r2SCAN meta-GGA gives Sr₂SnPbSi (space group Pm) (biaxially strained by +2.4% in the (010) plane, cell otherwise fixed) a frequency of the lowest Γ-point optical mode (negative values denote imaginary frequencies) of 48.92 cm^-1.

MACE-MPA-0+D3(BJ) (machine-learned potential) gives Li₂ScBS₄ (space group I-4) (lattice parameters set to Li₂AlBS₄ values) a frequency of the lowest Γ-point optical mode (negative values denote imaginary frequencies) of 83.98 cm^-1.

PET-OMat-S (machine-learned potential) gives Mg₂CdSc₆Zn₃ (space group Cmmm) a frequency of the lowest Γ-point optical mode (negative values denote imaginary frequencies) of 69.73 cm^-1.

r2SCAN meta-GGA predicts that TaAu₅ (space group C2/m) (biaxial ε∥ = +3%, (001) plane) has a frequency of the lowest Γ-point optical mode (negative values denote imaginary frequencies) of 35.23 cm^-1.

DFT (PBEsol) predicts that MoNi2Al (space group P63/mmc) has a frequency of the lowest Γ-point optical mode (negative values denote imaginary frequencies) of 112.9 cm^-1.

DFT-LDA predicts that NaCdAs (space group P-6m2) has a frequency of the lowest Γ-point optical mode (negative values denote imaginary frequencies) of 21.63 cm^-1.

HSE06 hybrid DFT predicts that NiCu₄ (space group I4/m) has a frequency of the lowest Γ-point optical mode (negative values denote imaginary frequencies) of 154.7 cm^-1.

PET-OMat-S (machine-learned potential) predicts that CaAuHg₃ (space group I4mm) has a frequency of the lowest Γ-point optical mode (negative values denote imaginary frequencies) of 20.31 cm^-1.

r2SCAN meta-GGA predicts that Zr₃As₄ (space group I-43d) has a frequency of the lowest Γ-point optical mode (negative values denote imaginary frequencies) of 96.14 cm^-1.

rev-vdW-DF2 gives 2H-tungsten(IV) selenide a frequency of the lowest Γ-point optical mode (negative values denote imaginary frequencies) of 22.32 cm^-1, a mean phonon thermal conductivity κph at a temperature of 300 K of 34.91 W m⁻¹ K⁻¹, a phonon thermal conductivity perpendicular to the c-axis at 300 K of 51.22 W m⁻¹ K⁻¹, a lattice thermal conductivity κL along c at 300 K of 2.282 W m⁻¹ K⁻¹ and a mean phonon thermal conductivity κph at 300 K, excluding phonon-isotope scattering of 37.42 W m⁻¹ K⁻¹. In experiments on it, the thermal conductivity is 40 W/(m K) (in the basal plane, 295 K, time-domain thermoreflectance) and the thermal conductivity is 2.45 W/(m K) (along c, 295 K, time-domain thermoreflectance).

HSE06 hybrid DFT predicts that Si4C3Ge (space group Pmm2) (+2% biaxial strain in the (001) plane) has a frequency of the lowest Γ-point optical mode (negative values denote imaginary frequencies) of 139.4 cm^-1.

DFT (PBEsol) gives inverse Heusler Mn2RuSn (space group F-43m) (-1.5% biaxial strain in the (111) plane) (remark: doubtful) a frequency of the lowest Γ-point optical mode (negative values denote imaginary frequencies) of 203.4 cm^-1.

PET-OMat-S+D3(BJ) (machine-learned potential) predicts that InGaSe2I2 (space group Cm) (-1.5% biaxial strain in the (010) plane) has a frequency of the lowest Γ-point optical mode (negative values denote imaginary frequencies) of 22.37 cm^-1.

PET-MAD-S 1.6 (machine-learned potential) gives cubic cadmium peroxide a frequency of the lowest Γ-point optical mode (negative values denote imaginary frequencies) of 85.93 cm^-1.

BEEF-vdW gives MgSnO₃ (magnesium metastannate) (space group P2₁/m) a frequency of the lowest Γ-point optical mode (negative values denote imaginary frequencies) of 87.16 cm^-1.

HSE06 hybrid DFT predicts that BaLaAgO₄ (space group I4mm) has a frequency of the lowest Γ-point optical mode (negative values denote imaginary frequencies) of -68.21 cm^-1.